Formula; Space group; Case; Theory; Volume per atom [Å³ per atom]; measured
RhCoAu2; C2/m; -; SevenNet-l3i5 (machine-learned potential); 16; -
ordered InSe0.5S0.5; P-3m1; -; PBE+D3(BJ); 28; -
Fe2CoNi; Pmma; +2% biaxial strain in the (010) plane; PBEsol; 11; -
wurtzite InAs; P63mc; at 3 GPa; r2SCAN; 27; InAs (F-43m) at ambient pressure: volume = 27.79 Å³/atom (diffraction)
Bi5SbTe6; P3m1; -; GFN1-xTB (tight binding); 30; -
Al3PAs2; P3m1; +1.2% biaxial strain in the (0001) plane; PBE+D3(BJ); 22; -
SnSiC2; P3m1; P3m1 order with 38% unlike pairs; SevenNet-l3i5 (machine-learned potential); 13; -
V2Se5; I4/mmm; at 4 GPa; revPBE; 33; -
zinc-blende Si0.5Ge0.5; -; -; PBE; 22; -
WMo3S6Se2; Cm; +4.5% biaxial strain in the (100) plane; PBE+D3(BJ); 19; -
matlockite (PbFCl); P4/nmm; -4.5% uniaxial strain along [001]; PET-OMAD-S (machine-learned potential); 20; unstrained PbFCl (P4/nmm): volume = 20.31 Å³/atom (diffraction)
rock-salt SnSe; Fm-3m; -; PBEsol; 26; volume = 27.27 Å³/atom (diffraction)
BN; P63/mmc; started as NiAs type; GFN1-xTB (tight binding); 6; BN (F-43m): volume = 5.91 Å³/atom (diffraction)
SiPbN2F2; Cmmm; at 7.5 GPa; AM05; 11; -
SnGe2Si; Cm; -; PET-OMat-S (machine-learned potential); 26; -
rock-salt LaP; -; -; PET-OMat-S (machine-learned potential); 28; volume = 27.18 Å³/atom (diffraction)